Simulation summary

Calculations on rhombohedral NaN₃ with HSE06+D3 yield a calculated bandgap of 5.42 eV.

With HSE06, we obtain for BaAlSnH [P3m1] a calculated bandgap of 1.07 eV.

With HSE06, we obtain for Bi₂BaO₆ [#162] a calculated bandgap of 2.63 eV. Experiment gives it a band gap of 1.93 eV (PbSb2O6 type).

With HSE06, we obtain for ZrNCl [P-3m1] a calculated bandgap of 2.76 eV. Measurements on ZrNCl (R-3m) find a band gap of 2.5 eV.

Calculations on BaBeS2 [C2/c] with HSE06 yield a calculated bandgap of 3.52 eV.

With r2SCAN+rVV10, we obtain for Na3ScBr6 [P-31c] a calculated bandgap of 3.79 eV.

Calculations on RbOH [#36] with r2SCAN+rVV10 yield a calculated bandgap of 4.35 eV.

Calculations on ZnTlAsS₃ [#64] (start: r²SCAN) with GW (G0W0@r2SCAN) yield a calculated bandgap of 2.91 eV.

Calculations on CuZn2AlTe4 [Pnma] with HSE06 yield a calculated bandgap of 2.22 eV.

Calculations on LuNa₃Br₆ [#5] with HSE06 yield a calculated bandgap of 5.84 eV.

With r2SCAN, we obtain for Rh6AuGe3As [P-6m2] a calculated bandgap of 0.00 eV.

With GW (G0W0@r2SCAN), we obtain for Be₂MgO₃ [#36] a calculated bandgap of 8.77 eV.

With HSE06, we obtain for InAl3N4 [Pmn21] a calculated bandgap of 3.93 eV.

Calculations on TlCsF₂ [#14] with HSE06 yield a calculated bandgap of 4.80 eV.

With r2SCAN+rVV10, we obtain for SnCs₂O₂ [#2] a calculated bandgap of 2.09 eV.

With HSE06, we obtain for InOCl [#59] a calculated bandgap of 4.01 eV.

Calculations on Bi₂YO₄F [#123] with HSE06+D3 yield a calculated bandgap of 2.31 eV.

With HSE06, we obtain for Be₃Te₂I₂ [#115] a calculated bandgap of 3.25 eV.

With HSE06, we obtain for V2Mo2O11 [Imm2] a calculated bandgap of 2.78 eV.

Calculations on Ti2GaC MAX phase [P63/mmc] with PBEsol yield a calculated bandgap of 0.00 eV.

Calculations on ZrY₂Se₅ [#62] with HSE06 yield a calculated bandgap of 1.62 eV.

Calculations on MgI₂ [#164] with DD-RSH-CAM with spin-orbit coupling yield a calculated bandgap of 2.44 eV.

With r2SCAN+rVV10, we obtain for SnNa₂S₃ [#12] a calculated bandgap of 2.12 eV.

With PBE, we obtain for PtYCa₂ [#62] a calculated bandgap of 0.00 eV.

With HSE06, we obtain for PdLi₂O₃ [#12] a calculated bandgap of 3.20 eV. Measurements on it find a band gap of 2.29 eV (UV-vis diffuse reflectance).

With HSE06+D3, we obtain for GaOCl [#129] a calculated bandgap of 2.43 eV.

With HSE06, we obtain for MoHfS [#129] a calculated bandgap of 0.00 eV.

With HSE06, we obtain for Ag2S [Cmcm] a calculated bandgap of 2.08 eV. Measurements on Ag2S (P21/c) find a band gap of 0.9 eV (300 K).

With HSE06+D3, we obtain for TiOBr [#59] a calculated bandgap of 2.06 eV.

Calculations on β-TaLi₃O₄ with r2SCAN+rVV10 yield a calculated bandgap of 5.12 eV. In experiments on it, the smallest direct gap is 4.85 eV (diffuse reflectance).

With r2SCAN, we obtain for SrSiAs₂ [#122] a calculated bandgap of 1.16 eV.

With HSE06, we obtain for GeO [#62] a calculated bandgap of 1.92 eV.